First-principles data

r²SCAN+U run on BaMo3O10 (space group P21/c), (001) face finished: specific surface energy = 0.3 J/m^2
r2SCAN run on HoRuSi2 (space group P21/m), (100) face finished: work function φ = 3.2 eV
r2SCAN run on Pb2MgUO6 (space group P21/c) (remark: with spin-orbit coupling) finished: energy relative to competing phases = 41 meV atom⁻¹
r²SCAN, at 300 K with vibrations run on MnCo6Al5 (space group Cmmm) finished: V(300 K) from r2SCAN with phonon contributions = 11.56 Å3/atom
r²SCAN+rVV10 run on RbSm(CO3)2 (space group C2/c) finished: E_form = -2.3 eV/atom
r2SCAN run on Hf3ZrN (space group Cm) finished: shear modulus G = 71 GPa, E = 181 GPa
strained cells' stresses (r²SCAN+rVV10) run on MgIn2Te4 (space group I-4) finished: longitudinal elastic modulus (AMSET input) = 47 GPa
r2SCAN run on HoAl3 (space group Pm-3m) finished: shear modulus G = 73 GPa, E = 170 GPa
r2SCAN run on SrZnPF (space group P4/nmm) finished: κL along the highest-κ direction at 300 K (r2SCAN, BTE) = 6.75 W/m-K
PET-MAD, by classical dynamics run on Sc5Ti3N8 (space group R-3m), temperature: 1600 finished: average coefficient of linear thermal expansion between 300 K and 1600 K from MD simulations using a universal machine-learning potential = 10.2 ×10⁻⁶ K⁻¹
Boltzmann equation in the hybrid HSE06 run on ferroelectric LiTaO3, temperature: 300 finished: mean phonon thermal conductivity at 300 K from Boltzmann transport with the HSE06 hybrid functional = 5.96 W/m-K, LTC in the most thermally resistive direction at 300 K from the phonon Boltzmann equation at the HSE06 level = 5.31 W/m-K, lattice thermal conductivity anisotropy ratio κ_max/κ_min at 300 K (BTE, HSE06) = 1.37, mean frequency-normalised phonon linewidth at 300 K from HSE06 Boltzmann transport = 3.10 %, relative weight of the Wigner coherence term in κ_lat at 300 K (BTE with the HSE06 hybrid functional) = 7.00 % [expt.: thermal conductivity = 4.2 W/(m K) (single crystal)]
r2SCAN run on Na3BeAlSi2O8 (space group P21212), (111) face (remark: may be polar) finished: specific surface energy = 1.1 J/m^2
Eliashberg theory (on r²SCAN's linear response, with PBEsol's spin-orbit correction) run on Hf5B6 (space group Cmmm) finished: r2SCAN electronic specific heat coefficient γ, including any spin-orbit correction = 9.47 mJ/(mol K²), anisotropic Eliashberg Tc (r2SCAN, with any spin-orbit correction) = 0.0 K, electron-phonon coupling constant λ = 0.29, superconducting critical temperature Tc (isotropic Migdal–Eliashberg, r2SCAN, with any spin–orbit coupling correction) = 0.0 K, λep⟨(ħω)²⟩ in r²SCAN, including any correction for spin–orbit coupling = 480 meV², logarithmic average phonon frequency ω_log = 27.4 meV
vdW-DF3-opt2 run on HfGeTe4 (space group Cmc21) finished: magnetization M = 0.0 Bohr magnetons per atom
r²SCAN+rVV10 run on GaSi2As (space group I-42d) finished: V/N = 21 Å3/atom
HSE06 run on Sr3Mo2O9 (space group C2/c) finished: calculated Eg^dir = 4.03 eV, calculated band-gap energy (incl. SOC) = 4.02 eV, mass per unit volume = 5.40 g/cm^3, energy relative to competing phases = 52 meV atom⁻¹
r²SCAN+rVV10 run on K2Sn2S3 (space group I213) finished: V/N = 31 Å3/atom
r²SCAN+U run on Cu2CoSiO5 (space group C2/c) finished: mass per unit volume = 5.12 g/cm^3, energy relative to competing phases = 228 meV atom⁻¹
the Hubbard-I limit (on PBEsol, with multiplets scaled to measurement) run on Sm2PdAs2 (space group P63/mmc) finished: f-ion valence in the Hubbard-I approximation = 3, energy to transfer an electron from the valence band to the f shell (Hubbard-I) = 1.7 eV
phonons at Γ and the response to a field (r²SCAN) run on ordered Mg0.5Hg0.5Te (space group I-42d), temperature: 600, bands: hse06, carriers: electrons, doping: 19 finished: static permittivity entered in the AMSET transport calculation = 13.3, effective polar optical phonon energy = 13 meV
r2SCAN run on Ti3AsN2 (space group P63/mmc) finished: V/N = 12 Å3/atom
strained cells' stresses (r²SCAN) run on CaSc2O4 (space group Pnma) finished: longitudinal elastic modulus (AMSET input) = 281 GPa
r2SCAN run on YZr3N4 (space group Cmmm) finished: V/N = 13 Å3/atom
r2SCAN run on MnFe3Al4 (space group P4/mmm) finished: shear modulus G = 72 GPa, E = 181 GPa